crystal; space group; system; theory; remark; result; experimental value
Cd1 O3 Zn2; Cc; -; r²SCAN with the gap of HSE06, with independent particles; -; "imaginary refractive index k of the film at 193 nm 0.40; n_film(193 nm) 1.93"; -
Ti3GeN2; P63/mmc; (10-10) surface; r²SCAN; -; surface energy per unit area 1.60 J/m^2; -
Al2 N1 Zr6; Fm-3m; -; r²SCAN; -; formation energy from the elements -0.64 eV/atom; -
Ge4 S1 Se3; R3m; -; r²SCAN+rVV10; -; formation energy from the elements -0.19 eV/atom; -
Ba2 Bi1 Hg1 O6; Fm-3m; -; r²SCAN; -; "current spin polarization (I_maj − I_min)/(I_maj + I_min) 0.00 %; ħω_p (minimum over directions) 3.39 eV; largest principal plasma frequency 3.39 eV; ρλ product 25.3 10⁻¹⁶ Ω m²; resistivity × electron MFP, best axis 25.3 10⁻¹⁶ Ω m²; resistivity–mean free path product along the least favorable axis 25.3 10⁻¹⁶ Ω m²"; -
LiBiTe2; I41/amd; -; r²SCAN, of the electrons alone, at long wavelengths; -; "double refraction 3.007; refractive index 6.207"; -
As1 Ga4 Sb3; I-42m; -; r²SCAN; -; cell volume per atom 27.2 Å3/atom; -
C2 Cl2 Hf4 N1; P-3m1; -; r²SCAN+D4; -; bulk modulus 79 GPa; -
Nb3 Ti1; Immm; -; anisotropic Eliashberg theory in PBEsol; -; anisotropic Eliashberg Tc 17.3 K; Ti0.25Nb0.75 (alloy, Im-3m): superconducting temperature 9.93 K (nominal composition, magnetic)
Cs4 S3 Te3; P1; -; r²SCAN+rVV10; -; "orientation-averaged dn/dp 126.34 10⁻³ per GPa; largest stress-optical coefficient 153.2 per TPa; largest longitudinal-mode acousto-optic figure of merit 1226.28 10⁻¹⁵ s³/kg; largest Brillouin scattering figure of merit n⁷p²/ρv 8491 10⁻⁹ m² s/kg"; -
Ag1 Au1 Cu2 Dy4 Se6 Sr4 Te6; Pm; -; r²SCAN+rVV10; -; "density 6.79 g cm⁻³; formation energy ΔEcp relative to the most competing phases 31 meV/atom"; -
LiNbO3-type ZnGeO₃; -; carriers: electrons; PBEsol, with HSE06's band energies; -; "share of electron resistivity from LA and TA phonon scattering (nearest 5%) 5 %; HSE06 electron DOS effective mass 0.27 mₑ"; -
Bi2 C1 Ca6; Fm-3m; temperature: 900, bands: hse06, carriers: holes, doping: 19; r²SCAN's bands fitted to HSE06's (with spin-orbit coupling); -; Eg used (HSE06+SOC) 0.76 eV; -
Er4 O24 Rb1 Ta2 Tl1 W4; P-1; -; PBE0; -; cell volume per atom 20.3 Å3/atom; -
CuS2; Pa-3; -; PBEsol; -; cell volume per atom 15.5 Å3/atom; volume 16.17 Å³/atom (diffraction)
Ba1 Cu2 K1 Sb2; Pnnm; -; r²SCAN+rVV10; -; formation energy from the elements -0.56 eV/atom; -
(113) C1 Cr2 Pr1 Si2 surface; P4/mmm; -; r²SCAN; -; surface energy per unit area 1.58 J/m^2; -
(110) half-Heusler HfCoBi surface; -; spin polarisation off; r²SCAN; -; ionisation energy 4.12 eV; -
Ag1 B3 Os2; P-3m1; -; r²SCAN+rVV10; -; "density 13.37 g cm⁻³; formation energy ΔEcp relative to the most competing phases 107 meV/atom; cohesive energy 6.66 eV/atom; Fermi-level density of states 0.26 per eV per atom"; -
B8 Hf3 Sn1 Ti2; P-6m2; -; r²SCAN; -; bulk modulus 215 GPa; -
ScB12; I-42m; spin-orbit: if heavy; linear response in r²SCAN; -; electron-phonon coupling parameter λel-ph 0.51; -
Ti4O5N2; P-1; -; HSE06; -; calculated bandgap 2.76 eV; -
Al4 Cr1 Fe1; P4/mmm; -; r²SCAN; -; formation energy from the elements -0.19 eV/atom; -
Al1 Be2 Cu1 Te4; I-42m; -; r²SCAN; -; ion-clamped dielectric constant (r²SCAN) 7.66; -
(110) As2 Mg1 surface; I4₁22; -; r²SCAN+rVV10; may be polar; surface energy per unit area 1.06 J/m^2; -
C3 In2 Te3; P3m1; temperature: 300; HSE06+D3; -; "phonon thermal conductivity in the direction of highest conductivity at 300 K from HSE06 Boltzmann transport calculations 85.52 W/mK; direction-averaged LTC in the isotopically pure limit at 300 K (phonon BTE at the HSE06 level) 61.47 W/mK; four-phonon scattering fraction for heat-carrying phonons at 300 K (BTE, HSE06) 3.6 %; κ-weighted median phonon MFP (HSE06, BTE, 300 K) 133.3 nm; HSE06 lattice thermal conductivity in the a direction at 300 K from the phonon BTE 85.52 W/mK; κ_lat along the b axis at 300 K from the phonon Boltzmann equation in HSE06 85.52 W/mK"; -
Ca1 Li1 Sn1; P6₃/mmc; -; PBEsol; -; net magnetization 0.00 μB per atom; -
(0001) Hf1 P1 S2 Sc1 surface; P3m1; -; r²SCAN; may be polar; surface energy per unit area 0.05 J/m^2; -
F2 V1; P-3m1; temperature: 300; Boltzmann equation in the hybrid HSE06+D3; -; "mean relative phonon linewidth at 300 K (BTE, HSE06) 0.92 %; relative coherence contribution to the lattice thermal conductivity at 300 K (BTE, HSE06) 0.49 %"; -
Bi5 K11 O12; Cm; -; HSE06; -; calculated direct band gap 1.35 eV; -
Zr2TiS3Br3; Pmmn; -; r²SCAN+rVV10; -; "density 4.45 g cm⁻³; formation energy ΔEcp relative to the most competing phases 25 meV/atom; cohesive energy 5.08 eV/atom; Fermi-level density of states 0.39 per eV per atom"; -
S1 Se8; P2/c; temperature: 600, bands: hse06, carriers: electrons, doping: 19; phonons at Γ and the response to a field (r²SCAN+rVV10); -; "low-frequency dielectric constant used as input to AMSET 8.9; effective polar phonon energy 16 meV"; -